Calculated properties

Within r²SCAN, CrSi₂ (chromium silicide) in Fddd, no. 70 (+1.12% shear, axes [010] and [100]) (remark: doubtful: the gap is so narrow that the bands may be crossed or inverted) is found to have a calculated smallest valence-to-conduction band gap at the same k-point of 0.578 eV. When unstrained CrSi2 (P6222) is measured, the smallest direct gap is 0.67 eV (optical absorption). C40 MoSi₂ (biaxial ε_∥ = +1.6%, (101̄0) plane) was studied in M06-SX, where its calculated smallest valence-to-conduction band gap at the same k-point equals 1.367 eV. Within N12-SX, cubic double perovskite Ba₂BiTaO₆ (10 GPa) is found to have a calculated smallest valence-to-conduction band gap at the same k-point of 3.677 eV. In experiments on Ba2BiTaO6 (R-3), the band gap is 3.2 eV (film, 40 nm, optical absorption). Within PBE0, Li₂CdTe₂ (lithium cadmium telluride) in P2₁/m, no. 11 is found to have a calculated smallest valence-to-conduction band gap at the same k-point of 1.928 eV. B3 BeTe (biaxial ε_∥ = +1.6%, (111) plane) was studied in HSE, where its calculated smallest valence-to-conduction band gap at the same k-point equals 4.308 eV, its harmonic mean of the directional hole effective masses equals 0.287 mₑ, its energy relative to the unstrained structure equals 5.057 meV per atom and its average in-plane stress (σ_xx + σ_yy)/2 (tensile > 0) equals 2.211 GPa. In the lab, unstrained BeTe (zinc blende, F-43m) shows a smallest direct gap of 4.1 eV (300 K, optical reflection). Within rev-vdW-DF2, AlInSe₃ (aluminum indium selenide) in R3m, no. 160 is found to have a calculated smallest valence-to-conduction band gap at the same k-point of 1.168 eV. KBrCl₆ in C2/m, no. 12 was studied in HSE, where its calculated smallest valence-to-conduction band gap at the same k-point equals 3.142 eV and its harmonic mean of the directional hole effective masses equals 1.143 mₑ. Within HSE06+D3(BJ), Sb2O3 in P21/m (at 8 GPa) is found to have a calculated smallest valence-to-conduction band gap at the same k-point of 3.083 eV. As measured, Sb2O3 (Pccn) at ambient pressure has a band gap of 3.32 eV (powder, UV-Vis diffuse reflectance). Ga₂AlAs₃ (gallium aluminum arsenide) in I4̄m2, no. 119 (biaxial ε_∥ = -2.4%, (001) plane) was studied in GGA-PBEsol, where its calculated smallest valence-to-conduction band gap at the same k-point equals 0.931 eV. Within r²SCAN, Cu4ZnCdSn2S8 in C2 is found to have a calculated smallest valence-to-conduction band gap at the same k-point of 0.389 eV. CuAuInAlTe₄ in I4̄, no. 82 (biaxial ε_∥ = +1.6%, (110) plane) was studied in HSE, where its calculated smallest valence-to-conduction band gap at the same k-point equals 0.651 eV, its energy relative to the unstrained structure equals 4.381 meV per atom and its average in-plane stress (σ_xx + σ_yy)/2 (tensile > 0) equals 1.436 GPa. Within MN12-SX, C₂HgN₂ in I4̄2d, no. 122 (2 GPa) is found to have a calculated smallest valence-to-conduction band gap at the same k-point of 6.303 eV. LuSiNO₂ in Imma, no. 74 (same cell size and shape as LuTiNO₂) was studied in B1WC, where its calculated smallest valence-to-conduction band gap at the same k-point equals 2.644 eV and its median photon energy hν for optical transitions equals 8.860 eV. Pb₃ZnS₄ (lead zinc sulfide) in P4̄3m, no. 215 (same cell size and shape as Pb₃ZnSe₄) was studied in HSEsol, where its calculated smallest valence-to-conduction band gap at the same k-point equals 2.010 eV and its median photon energy hν for optical transitions equals 4.711 eV. Hf₃SiO₈ in I4̄2m, no. 121 was studied in HSE, where its calculated smallest valence-to-conduction band gap at the same k-point equals 6.562 eV. CH3N3O2Se in P-1 was studied in HISS, where its calculated smallest valence-to-conduction band gap at the same k-point equals 5.892 eV. Na2AgCuTe2 in P-6m2 was studied in r2SCAN50, where its calculated smallest valence-to-conduction band gap at the same k-point equals 3.666 eV. Hf₄SnS₇Se₃ in P3m1, no. 156 (+2.4% uniaxial strain parallel to [112̄0]) was studied in r2SCAN+D3(BJ), where its calculated smallest valence-to-conduction band gap at the same k-point equals 1.530 eV. Within TPSSh, Ga2O3 in Pnma is found to have a calculated smallest valence-to-conduction band gap at the same k-point of 2.770 eV. In the lab, Ga2O3 (β, C2/m) shows a smallest direct gap of 4.9 eV (ARPES). Mg₂SnSiAs₄ in I4̄, no. 82 ((100)-plane biaxial strain: +2%, cell clamped out of plane) was studied in HSE, where its calculated smallest valence-to-conduction band gap at the same k-point equals 1.670 eV, its median photon energy hν for optical transitions equals 4.582 eV, its energy relative to the unstrained structure equals 7.969 meV per atom and its average in-plane stress (σ_xx + σ_yy)/2 (tensile > 0) equals 2.435 GPa. CClN in I4mm, no. 107 (3 GPa) was studied in DD-PBE0, where its calculated smallest valence-to-conduction band gap at the same k-point equals 8.295 eV. HfOI₂ in R3m, no. 160 (1 GPa) was studied in DFT-LDA, where its calculated smallest valence-to-conduction band gap at the same k-point equals 0.904 eV. MgCd2ZnS4 in P-42m (on the lattice of MgCd2ZnSe4) was studied in HSE, where its calculated smallest valence-to-conduction band gap at the same k-point equals 2.363 eV. Within HSE06+D3(BJ), Pd₃Sb₂S₈ in P3̄m1, no. 164 is found to have a calculated smallest valence-to-conduction band gap at the same k-point of 1.924 eV and a harmonic mean of the directional hole effective masses of 1.548 mₑ. Within HSE06+D3, Kr in Fm-3m (at 4.5 GPa) is found to have a calculated smallest valence-to-conduction band gap at the same k-point of 9.061 eV. When Kr (solid, Fm-3m) at ambient pressure is measured, the band gap is 11.61 eV. Within LAK, PbCdF₄ (lead cadmium fluoride) in P4/mmm, no. 123 is found to have a calculated smallest valence-to-conduction band gap at the same k-point of 4.314 eV. CAl₄Cl₆O in R3m, no. 160 (1 GPa) was studied in DD-r2SCANH, where its calculated smallest valence-to-conduction band gap at the same k-point equals 4.497 eV. Ag₄Cl₂IBr in I4̄, no. 82 was studied in ωB97X, where its calculated smallest valence-to-conduction band gap at the same k-point equals 6.890 eV. Within HSE, ScB₄N₅ in I4̄, no. 82 is found to have a calculated smallest valence-to-conduction band gap at the same k-point of 5.223 eV and a harmonic mean of the directional hole effective masses of 1.522 mₑ. Within r2SCAN0, CaBSbO5 in P3121 is found to have a calculated smallest valence-to-conduction band gap at the same k-point of 4.269 eV. Cs₃Ag₂I (cesium silver iodide) in P4/mmm, no. 123 (-1.5% uniaxial strain parallel to [100]) was studied in HSE, where its calculated smallest valence-to-conduction band gap at the same k-point equals 1.267 eV, its energy relative to the unstrained structure equals 0.524 meV per atom and its σ_uniaxial (tensile > 0) equals -0.219 GPa. Cs₂CdTe₂ (cesium cadmium telluride) in Ibam, no. 72 was studied in MS0, where its calculated smallest valence-to-conduction band gap at the same k-point equals 2.473 eV.